Calculated properties

Compound & Symmetry & Case & Functional & Remark & Result & measured \\
\hline
CsMgN$_{3}$O$_{6}$ & R3, rhombohedral & - & DFT-r2SCAN & - & lowest optical phonon frequency at Γ (imaginary shown as negative) 83.86 1/cm; average high-frequency dielectric constant 2.718; orientationally averaged refractive index in the long-wavelength limit 1.649; extraordinary minus ordinary refractive index -0.041 & - \\
Co$_{4}$NbV$_{3}$ & I4/mmm, tetragonal & - & DFT-r2SCAN & - & mass density 8.295 g/cc; mean nearest-neighbor separation 2.549 Å; unit-cell parameter a 5.256 Å; lattice parameter c 6.978 Å; average bond length from V to its 12 closest atoms 2.575 Å; average bond length from Nb to its 12 closest atoms 2.575 Å & - \\
orthorhombic MoB & - & (001) biaxial strain, ε = +0.8% & rev-vdW-DF2 & - & cell volume per atom 10.4 Å³ per atom & unstrained MoB (I41/amd): volume = 10.23 Å³/atom (diffraction) \\
Hf$_{2}$ZrSSe$_{5}$ & Cm, monoclinic & under biaxial strain of +2% in the (001) plane, other dimensions fixed & rVV10 & - & strain-induced change in total energy 8.350 meV per atom; mean in-plane normal stress in the tension-positive convention 2.525 GPa & - \\
SbSeI & P63mc & - & rev-vdW-DF2 & - & CBM effective mass 2.56 mₑ & - \\
NbRh$_{2}$ & Fd-3m, cubic & - & MACE-MPA-0 (machine-learned potential) & - & speed of sound (longitudinal, polycrystalline) 5.544 km s⁻¹; S-wave velocity of the polycrystalline material 2.882 km s⁻¹; Debye temperature (elastic) 384.4 K & - \\
Hf3Fe2Ni & P4/mmm & +2% uniaxial strain along [100] & DFT-r2SCAN & without LO-TO splitting & ω$_{max}$(Γ) 234 1/cm & - \\
ScZn$_{2}$ & P6/mmm, hexagonal & (0001) biaxial strain, ε = -1% & rSCAN & - & DOS within ~0.2 eV of E$_{F}$ 0.565 states/eV per atom; average band velocity magnitude at E$_{F}$ 5.508 10⁵ m/s & - \\
CsRb$_{3}$K$_{2}$As$_{2}$ & P3m1, trigonal & external pressure of 2 GPa & PET-OMAD-S (machine-learned potential) & without LO-TO splitting & ω$_{max}$(Γ) 154 1/cm & - \\
AgInAt$_{4}$ & I-4, tetragonal & (001) biaxial strain, ε = +0.8% & DFT-r2SCAN & - & cell volume per atom 46.5 Å³ per atom & - \\
SrAuCuGe$_{2}$ & I-4m2, tetragonal & (001) biaxial strain, ε = +2.25% & DFT-r2SCAN & - & DOS within ~0.2 eV of E$_{F}$ 0.310 states/eV per atom; strain-induced change in total energy 7.871 meV per atom; mean in-plane normal stress in the tension-positive convention 2.732 GPa & - \\
Sc$_{2}$PBi & P6$_{3}$/mmc, hexagonal & external pressure of 1.5 GPa & HISS & - & calculated E$_{gap}$ 0.00 eV & - \\